Calculated properties

## defect chalcopyrite ZnGa2Te4 (I-4), interstitial Te
r2SCAN+rVV10 with HSE06 band edges results
remark: further charges may be stable
unpaired electrons (charge +2): 0.00
unpaired electrons (charge 0): 0.00
unpaired electrons (charge -1): 1

## eta-Ti3NiAl2N, (100) facet, outermost layer a half-occupied layer of Ti, subsurface Ti
r²SCAN results
surface energy: 2.70 J/m²

## wurtzite AlN (P63mc, #186), (Vac_{Al} + Zr_{Al}) complex
PBE0 results
remark: v_Al can rearrange into a lower defect
binding energy (positive if they attract) (Zr_Al(+1) + v_Al(+1) → Zr_Al–v_Al(+2)): -0.53 eV
binding energy (positive if they attract) (Zr_Al(+1) + v_Al(0) → Zr_Al–v_Al(+1)): 0.41 eV
binding energy (positive if they attract) (Zr_Al(+1) + v_Al(-1) → Zr_Al–v_Al(0)): 1.41 eV
binding energy (positive if they attract) (Zr_Al(+1) + v_Al(-2) → Zr_Al–v_Al(-1)): 1.81 eV
binding energy (positive if they attract) (Zr_Al(+1) + v_Al(-3) → Zr_Al–v_Al(-2)): 2.23 eV

## half-Heusler YAuSn, (100) facet, outermost layer a half-occupied layer of Au, subsurface YSn
r²SCAN results
tensile surface stress averaged over directions: 0.2 N/m

## MgMoTeO6 (P21212), (001) surface, ending in 2 O over Mo, from the bulk band edges
HSE06 results
ionization potential: 8.77 eV

## monoclinic HfZrO4 (Pc, #7), (Sr_{Hf} + La_{Zr}) complex, alloy in an ordered configuration
HSE06 results
binding energy (positive if they attract) (Fermi level at mid-gap): -0.17 eV
binding energy (positive if they attract) (Fermi level at the conduction band's bottom): -0.17 eV
binding energy (positive if they attract) (between neutral defects): 0.38 eV

## monoclinic Ba2LaAg5S6 (C2/m, #12), H_{i} defect, growth conditions most conducive to defect formation
r2SCAN with HSE06 band edges results
formation energy with Fermi level in mid gap: 1.67 eV

## La5B2N6 (C2/m), (311) surface, ending in LaB over N
r²SCAN results
work function: 1.64 eV

## orthorhombic Th2Se5 (Pbcn, #60), hole self-trapping
r²SCAN results
remark: no self-trapped carrier was found
trapping energy: 0.00 eV

## triclinic VOF2 (P1, #1), (010) facet, outermost layer 2 O, subsurface VF, from the bulk band edges
HSE06 results
ionization potential: 8.55 eV

## orthorhombic Y4CS2 (Cmmm, #65), (201) facet, outermost layer Y, subsurface Y2CS2
r²SCAN results
surface energy: 0.79 J/m²

## Sr2Mg0.5Ca0.5WO6 (I4/m, #87), randomly mixed alloy
r²SCAN results
remark: The cell didn't keep the structure that is given, since the atoms of one kind of site moved 0.32 Å together, so its values are those of a distorted form
volume: 13.1 Å³ per atom

## triclinic Au3ScO6 (P-1, #2), Vac_{Au} defect, Wyckoff position 1e at (0.5, 0.5, 0)
HSE06 results
transition level above valence band (-1/-3): 1.60 eV
transition level below conduction band (-1/-3): 0.94 eV

## Bi4Te3Se3 (Cm)
r2SCAN+rVV10 results
volume: 32.1 Å³ per atom

## Au2MnAl (Fm-3m), (100) surface, ending in half a plane of MnAl over 2 Au
r²SCAN results
tensile surface stress averaged over directions: 1.1 N/m

## orthorhombic BaAgScS3 (Pnma, #62), La_{Ba} defect
r2SCAN with HSE06 band edges results
transition level above valence band (+1/0): 1.84 eV
transition level below conduction band (+1/0): 0.04 eV

## triclinic Zr2ON2 (P1, #1), Vac_{Zr} defect, Wyckoff position 1a at (0.79, 0.32, 0.04), chemical potentials most favourable to the defect
r2SCAN with HSE06 band edges results
remark: further charges may be stable
formation energy with Fermi level at valence band top (charge -3): 11.24 eV
formation energy with Fermi level at valence band top (charge -4): 12.36 eV

## ZrAl3-type MgPd3, (114) facet, outermost layer MgPd3, subsurface MgPd3
r²SCAN results
outer atoms move out from slab middle (Mg): -0.02 Å
outer atoms move out from slab middle (Pd): -0.03 Å

## orthorhombic CaGa2O4 (Pna21, #33), Vac_{Ga} defect, Wyckoff position 4a at (0.15, 0.24, 0.35), chemical potentials most favourable to the defect
r2SCAN with HSE06 band edges results
remark: further charges may be stable
formation energy with Fermi level at valence band top (charge +3): 1.05 eV
formation energy with Fermi level at valence band top (charge +2): 1.51 eV
formation energy with Fermi level at valence band top (charge +1): 2.59 eV
formation energy with Fermi level at valence band top (charge 0): 4.95 eV
formation energy with Fermi level at valence band top (charge -1): 7.26 eV
formation energy with Fermi level at valence band top (charge -2): 9.77 eV

## corundum (Al2O3), (Cu_{i} + Ga_{Al}) complex
HSE06 results
remark: the host may rearrange around Ga_Al–Cu_i(-1); some electrons of Ga_Al(-2) may be the host's own; the host may rearrange around Cu_i(-1)
binding energy (positive if they attract) (Fermi level at the conduction band's bottom): 0.47 eV

## Lu2Ti4O11 (C2/c), O vacancy, site 8f at 0.13 0.2 0.95, in the growth that favours it most
r2SCAN with HSE06 band edges results
remark: further charges may be stable
formation energy with Fermi level in mid gap: -0.57 eV

## Mg2TaN3 (C2/m), Cr on Mg's site, site 2d at 0 0.5 0.5
r2SCAN with HSE06 band edges results
remark: further charges may be stable
zero phonon line (electron capture at charge +2): 1.66 eV
relaxation energy (electron capture at charge +2): 0.49 eV
mean phonon energy (electron capture at charge +2): 69 meV
lower bound on the Huang Rhys factor (electron capture at charge +2): 7.2
classical barrier to nonradiative capture (electron capture at charge +2): 0.69 eV
emission peak if radiative (electron capture at charge +2): 1.17 eV

## triclinic RuMo2Se4 (P-1, #2), Br_{Se} defect, 2i site at (0.28, 0.79, 0.78), under the growth conditions most favorable for the defect
r2SCAN with HSE06 band edges results
formation energy with Fermi level at valence band top (charge +1): -0.03 eV
formation energy with Fermi level at valence band top (charge 0): 0.85 eV

## orthorhombic In2Se3 (Imm2, #44), Cr_{In} defect, growth conditions most conducive to defect formation
r2SCAN+rVV10 with HSE06 band edges results
formation energy with Fermi level at valence band top (charge +1): 1.30 eV
formation energy with Fermi level at valence band top (charge 0): 1.45 eV
formation energy with Fermi level at valence band top (charge -1): 2.24 eV
formation energy with Fermi level at valence band top (charge -2): 4.08 eV

## monoclinic Cu2SiS3 (Cc), Si vacancy
HSE06 results
transition level above valence band (-1/-2): 1.43 eV
transition level below conduction band (-1/-2): 1.03 eV
transition level above valence band (-2/-3): 1.60 eV
transition level below conduction band (-2/-3): 0.86 eV
transition level above valence band (-3/-4): 2.42 eV
transition level below conduction band (-3/-4): 0.04 eV

## tetragonal La2AuGaAl6 (P4mm, #99), (001) facet, outermost layer a half-occupied layer of La, subsurface Ga
r²SCAN results
work function: 2.82 eV

## Sr2LaCu2GaO7 (Ima2), (310) surface, ending in Cu over Cu and Sr
r²SCAN results
work function: 4.24 eV

## Heusler Pd2ZrAl (Fm-3m), (110) surface, ending in Pd2ZrAl over Pd2ZrAl
r²SCAN results
outer atoms move out from slab middle (Pd): -0.11 Å
outer atoms move out from slab middle (Zr): 0.13 Å
outer atoms move out from slab middle (Al): -0.10 Å

## tetragonal Mg3CdTe4 (P-4m2, #115), hole self-trapping
r2SCAN+rVV10 results
remark: no self-trapped carrier was found
trapping energy: 0.00 eV

## MgHgS2 (P3m1), Li on Hg's site, in the growth that favours it most
r2SCAN with HSE06 band edges results
formation energy with Fermi level in mid gap: 0.24 eV

## cubic V3Si, (100) facet, outermost layer a half-occupied layer of V, subsurface V2Si
r²SCAN results
work function: 3.76 eV
expt.: V3Si (A15 (beta-tungsten structure), Pm-3n): work function = 4.4 eV ((001) face, previous measurement quoted)

## triclinic Ga3AlO6 (P-1, #2), neutral Vac_{Ga} defect, 2i site at (0.11, 0.18, 0.7), Ga-rich conditions
r²SCAN results
unrelaxed formation energy: 10.24 eV
change of net moment: 3 μB